Computed values

Task: estimate the DFT-LDA result for BiSbSe2Te (#160).
Answer: calculated minimum direct energy gap 0.201 eV
In experiments on BiSbSe2Te (tetradymite solid solution, R-3m), the band gap is 0.3 eV (77 K, scanning tunneling spectroscopy).

Task: estimate the GGA-PBE result for Sr2ZrTiO6 (I4/m) (at 6 GPa).
Answer: calculated minimum direct energy gap 2.783 eV